## BrCa2Cl5K2 (space group Cmmm)
GGA-PBEsol results
formation energy: -2.21 eV/atom

## Ti3AlC2 (space group P63/mmc)
GGA-PBEsol results
density of states within about 0.4 eV of the Fermi level: 0.315 states/eV per atom

## Mg4HfTiO8 (space group P2221)
MACE-MPA-0+D3(BJ) (machine-learned potential) results
formation energy: -3.18 eV/atom

## C2NZr3 (space group P-31m)
PET-OMat-S (machine-learned potential) results
lowest optical phonon at the zone centre (negative if imaginary): 183.6 cm⁻¹

## CuI (space group P3m1), -2% (0001) biaxial strain
PBE+D3 results
hole mass (harmonic mean over directions): 0.668 m_e
experimental value: unstrained CuI (γ, F-43m): hole mass 1.4 m_e

## AlSn3 (space group P4/mmm)
GGA-PBE results
remark: doubtful; without LO-TO splitting
highest zone-center phonon: 173 cm-1

## CNb2Sb (space group P63/mmc), constrained to the Nb2CAs lattice
WC results
density of states within about 0.2 eV of the Fermi level: 0.367 states/eV per atom

## AlGaMn2Sn2 (space group P4mm), ferromagnetically ordered
GGA-PBE results
magnetic moment: 0.75 μB/atom

## CGe7Si8 (space group C2)
GFN1-xTB (tight binding) results
hole mass (harmonic mean over directions): 0.259 m_e
shear modulus (Hill average): 44.52 GPa
Young's modulus (Hill average): 114.4 GPa
Poisson's ratio (Hill average): 0.285
Vickers hardness (empirical estimate): 6.723 GPa

## C2SiTa (space group Pm), uniaxial strain ∥ [001]: -1.5%
r²SCAN results
volume: 12.2 Å³/atom

## SrTiO3 (space group Amm2), +1.6% uniaxial strain along [100]
GGA-PBEsol results
remark: without LO-TO splitting
highest zone-center phonon: 540 cm-1
experimental value: unstrained SrTiO3 (cubic perovskite, Pm-3m): highest zone-centre phonon 546 cm⁻¹ (earlier experimental reports)

## KLaO2 (space group P63/mmc)
SevenNet-0 (machine-learned potential) results
remark: without LO-TO splitting
highest zone-center phonon: 461 cm-1

## cubic Na3PS4, uniaxial strain ∥ [111]: +3%
r²SCAN results
calculated band gap: 2.52 eV
experimental value: unstrained Na3PS4 (P-421c): band gap 4.05 eV (powder, UV-vis diffuse reflectance)

## CsCl-type RuTi
GGA-PBE results
density: 8.467 g/cm³
mean distance to the nearest neighbour: 2.667 Å
lattice constant a: 3.080 Å
mean distance from the Ru site to its 8 nearest neighbours: 2.667 Å
experimental value: a = 3.06 Å (CsCl type)

## HgSr (space group Pm-3m)
PET-OMAD-S (machine-learned potential) results
shear modulus (Hill average): 18.40 GPa
Young's modulus (Hill average): 46.18 GPa
elastic constant C11: 51.86 GPa
elastic constant C12: 21.16 GPa
elastic constant C44: 20.77 GPa
Poisson's ratio (Hill average): 0.255

## NbTaSi2 (space group P4/mmm)
GGA-PBE results
volume: 17.1 Å³/atom

## MoTaAs3 (space group C2/m), +0.5% uniaxial strain along [100]
GGA-PBE results
density of states within about 0.2 eV of the Fermi level: 0.432 states/eV per atom
energy relative to the unstrained cell: 0.204 meV/atom
uniaxial stress, positive in tension: 0.652 GPa

## CdFeOS (space group R3m)
WC results
magnetic moment: 0.92 μB/atom

## HfZrMo4N6 (space group R3), +0.8% biaxial strain in the (0001) plane
PET-OMat-S (machine-learned potential) results
volume: 10.9 Å³/atom

## Cu2S4SiZn (space group Pmn21), -1.2% (001) biaxial strain
GGA-PBEsol results
longest distance from S to its first shell of neighbours: 2.333 Å
strain normal to the (001) plane: 0.783 %

## GaInO6Y2 (space group P-6m2)
DFT-LDA results
formation energy: -2.94 eV/atom

## Mo3NbS8 (space group P-6m2)
GGA-PBE results
remark: doubtful: it includes the strain energy of another functional's geometry
formation energy: -0.90 eV/atom

## α-quartz O2Si
BKS (force field) results
energy relative to the Pccn structure: -28.95 meV/atom

## GeN8Si2Sn3 (space group Pm), -2.4% (001) biaxial strain
GGA-PBEsol results
calculated band gap: 1.08 eV